Computed values

## (010)-oriented Ge2ScSbTe5 surface (Cm), 8.9 Å thick film
PBE results
conduction band minimum below the vacuum level: 4.33 eV

## GaAlO3 (P1), neutral Al-on-Ga antisite (6-fold site), 30-atom cell
PBEsol results
theoretical width of the largest electronic gap close to EF: 3.249 eV
theoretical energy of the lowest unoccupied state relative to the highest occupied state: 3.249 eV
experiment: GaAlO3 (alloy, R-3c): band gap 6.45 eV (film, XPS energy-loss onset)

## TaGe2 (P6222), (0001) surface, 13.6 Å film
PBE results
work function Φ: 4.37 eV

## CaN2 (I4/mmm), (100) surface, 8.9 Å film
PBEsol results
work function Φ: 2.56 eV